Calculated properties

alpha-WC, (0001) plane strained biaxially by -3% by GGA-PBE (remark: without LO-TO splitting) → top optical phonon 636 cm-1
La2FeCoSi2 [No. 115] by PET-OMat-S (machine-learned potential) (remark: without LO-TO splitting) → top optical phonon 374 cm-1
NaSnN [No. 186], -3% uniaxial deformation along [0001] by GGA-PBEsol (remark: without LO-TO splitting) → top optical phonon 522 cm-1
NbWO4 [No. 65] by GGA-PBE (remark: without LO-TO splitting) → top optical phonon 658 cm-1
Ti3SnC4 [No. 215] by PET-OMat-S (machine-learned potential) (remark: without LO-TO splitting) → top optical phonon 660 cm-1
ordered Mg0.2Zn0.8O [No. 160] by rigid-ion Morse (force field) (remark: without LO-TO splitting) → top optical phonon 698 cm-1
W2Mo2S3Se5 [P3m1], at 2 GPa by PBE+D3(BJ) (remark: without LO-TO splitting) → top optical phonon 441 cm-1
CeCu3GaAl [No. 10] by PET-OMat-S (machine-learned potential) (remark: without LO-TO splitting) → top optical phonon 342 cm-1
Zr2N2O [No. 11], (001) plane strained biaxially by +3% by GGA-PBE (remark: without LO-TO splitting) → top optical phonon 646 cm-1
YAsGa4Al2N8 [No. 119] by PET-OMat-S (machine-learned potential) (remark: without LO-TO splitting) → top optical phonon 688 cm-1
Mg2OsH6 [Fm-3m], +2% biaxial strain in the (111) plane by GGA-PBEsol (remark: without LO-TO splitting) → top optical phonon 2079 cm-1
beta-quartz SiO2 by r²SCAN (remark: without LO-TO splitting) → top optical phonon 1206 cm-1; vs expt.: SiO2 (rutile (stishovite), P42/mnm): highest zone-centre phonon 967 cm⁻¹ (Raman scattering)